Calculated properties

Compound; Space group; Case; Functional; Remark; Result; measured
HfSn2S4Se2; Cm; +1.2% biaxial strain in the (001) plane; rVV10; without LO-TO splitting; highest-frequency Γ mode without LO–TO splitting 300 cm⁻¹; -
Mo1 Pt3; P6₃/mmc; -; MACE-MPA-0 (machine-learned potential); without LO-TO splitting; highest-frequency Γ mode without LO–TO splitting 170 cm⁻¹; -
Ag2 Al3 Co1; P4/mmm; -; HSE06 hybrid DFT; -; average volume per atom 14.7 A^3/atom; -
B1 P1 Ti2; P6₃/mmc; -; revTPSS; -; density of states N(E) averaged over approximately EF ± 0.2 eV 0.309 states/eV per atom; -
zinc-blende BP; F-43m; -; HSE06 hybrid DFT; -; calculated band-gap energy 1.95 eV; band gap 2.1 eV
Cu4 Ir1 Nb1; F-43m; -; HSE06 hybrid DFT; doubtful: the average over energy may be far from the value at the Fermi level itself, and can even change the other way; density of states N(E) averaged over approximately EF ± 0.2 eV 0.064 states/eV per atom; -
Br6 Li2 P1 Tl1; R-3; -; HSE06 hybrid DFT; -; calculated minimum direct band gap 2.938 eV; -
As1 La2 Te1; R-3m; +1% biaxial strain in the (11-20) plane; r2SCAN meta-GGA; -; "lattice constant c 22.61 Å; mass density 6.163 g cm⁻³; nearest-neighbor distance averaged over all atoms 3.121 Å; minimum first-shell coordination distance d_min of As 3.059 Å; maximum distance from As to its first-shell neighbors 3.086 Å; εzz (z normal to the (11-20) plane) -0.728 %"; -
Mo2 Ni9 Ti1; Fmmm; -; r²SCAN+rVV10; -; average volume per atom 11.4 A^3/atom; -
HfZrO4; P-421m; -; WC; -; calculated minimum direct band gap 3.725 eV; -
Hf2 In6 La1 Zn3; C2/m; -; r2SCAN meta-GGA; -; "unit cell dimension a 10.85 Å; unit-cell parameter b 6.238 Å; lattice constant c 7.578 Å; mass density 8.944 g cm⁻³; nearest-neighbor distance averaged over all atoms 2.983 Å; β (conventional cell) 90.09 deg"; -
ordered Ge₀.₅Si₀.₅O₂; Cmmm; -1% biaxial strain in the (001) plane; EV93; -; calculated band-gap energy 3.65 eV; -
Pt1 Sn1 Te8 Zr2; P3m1; -; DFT-LDA; doubtful: it includes the strain energy of another functional's geometry; formation energy from the elements -0.55 eV/atom; -
Sr4Br3Cl5; Pm; -; DFT (PBEsol); without LO-TO splitting; highest-frequency Γ mode without LO–TO splitting 202 cm⁻¹; -
F6 Ga1 Nb1; Fm-3m; -; N12; -; formation energy from the elements -2.86 eV/atom; -
Ca2 Hf1 Se4; I4/mmm; -; r2SCAN meta-GGA; -; lowest ω_opt(Γ) (< 0 if imaginary) -88.25 cm⁻¹; -
MnPt; Pmma; -; r²SCAN+rVV10; -; average volume per atom 14.8 A^3/atom; MnPt (P4/mmm): volume 13.79 Å³/atom (diffraction)
C1 Si1 Sn6; P3m1; -; GFN1-xTB (tight binding); without LO-TO splitting; highest-frequency Γ mode without LO–TO splitting 534 cm⁻¹; -
ordered Sb₂Se₂Te₀.₅S₀.₅; P2/m; -0.5% biaxial strain in the (001) plane; DFT-LDA; -; average volume per atom 25.8 A^3/atom; -
Cr1 Ru4 V3; Im-3m; -; r2SCAN meta-GGA; -; "density of states N(E) averaged over approximately EF ± 0.4 eV 0.897 states/eV per atom; DOS spin polarization near EF 59.09 %; highest spin moment of any atom 2.888 μ_B"; -
ordered Mg₀.₂₅Zn₀.₂₅Cd₀.₅Te; Cm; -; r2SCAN meta-GGA; -; formation energy from the elements -0.68 eV/atom; -
Mg1 Se7 Y4; Cm; +3% uniaxial strain along [010]; r2SCAN meta-GGA; -; isotropically averaged refractive index n(λ → ∞) 2.676; -
Al2 Cu1 Pt2; P3m1; on the lattice of Ni2CuAl2; MS-PBEl; -; density of states N(E) averaged over approximately EF ± 0.2 eV 0.398 states/eV per atom; -
ScPt5Si; P4/mmm; -; MACE-MPA-0 (machine-learned potential); without LO-TO splitting; highest-frequency Γ mode without LO–TO splitting 339 cm⁻¹; -
Mg1 Pt6 Si1; P4/mmm; -; MS2; -; average volume per atom 14.5 A^3/atom; -
Cd1 Cu2 S2 Se2 V1; Fmm2; on the lattice of Cu2CdSnS2Se2; r2SCAN meta-GGA; -; lowest ω_opt(Γ) (< 0 if imaginary) 62.75 cm⁻¹; -
Sb1 Sc2 Te1; R3m; -; DFT-LDA; -; formation energy from the elements -1.15 eV/atom; -
ordered Sc₃Sn₀.₅Si₀.₅O; Fm-3m; -; HSE06 hybrid DFT; -; "density of states N(E) averaged over approximately EF ± 0.4 eV 0.757 states/eV per atom; Γ-point frequency of the computational cell's topmost phonon branch 477.0 cm⁻¹; energy of mixing ΔE_mix (reference states: Sc₃SnO and Sc₃SiO, both in space group Pm-3m) 12.51 meV per atom"; -
Pt2 S6 Zr1; C2/m; -; r2SCAN meta-GGA; doubtful; CBM effective mass 0.81 m_0; -
Hf3 In2 Ru1; P4/mmm; -; r2SCAN meta-GGA; -; ρ0λ along c 20.57 10⁻¹⁶ Ω m²; -
Ag2 Al1 Sr2; Immm; -; HSE12s; without LO-TO splitting; highest-frequency Γ mode without LO–TO splitting 212 cm⁻¹; -
ScInSe2; P63/mmc; +1% biaxial strain in the (0001) plane; GW (G0W0 from HSE06); -; calculated band-gap energy 0.59 eV; -